Simulation summary

MoSe4W (Pmma, no. 51); PET-MAD-S 1.6 (machine-learned potential) (remark: doubtful: it includes the strain energy of another functional's geometry); E_f: -0.7 eV/atom
θ-Al2Cu (I4/mcm, no. 140); PBEsol; unit-cell parameter a: 6.022 angstrom; lattice parameter c: 4.790 angstrom; vs lab value: a = 6.06, c = 4.876 Å (powder XRD)
CoNi3Pd2 (Amm2, no. 38), (0 1 0) surface, 5.6 Å slab; r2SCAN (remark: doubtful: it includes the strain energy of another functional's geometry); surface formation energy: 2.0 J/m^2
As3Mg2Sn2 (R3m, no. 160), neutral Mg antisite on the Sn site (6-fold site), 28-site supercell, all Δμ = 0 relative to the elemental phases; PBE; formation enthalpy: -0.9 eV
Al6Cu (C2/m, no. 12); PBEsol; volume: 15 Å³ per atom
1T-hafnium disulphide, atomically thin sheet, 3 monolayers; HSE06@PBE; computed energy band gap: 2.1 eV; vs lab value: bulk HfS2 (P-3m1): band gap 1.96 eV
AgF6Na5 (P2/m, no. 10); PBE; computed widest DOS gap near the Fermi level E_F: 2.452 eV; computed occupied-unoccupied gap: 2.452 eV
δ-Al3Ni2, (0001) surface, 4.9 Å slab; PBEsol; mean NN distance: 2.419 angstrom; slab thickness d between the centres of the outermost atoms: 3.274 angstrom; shortest interatomic distance: 2.414 angstrom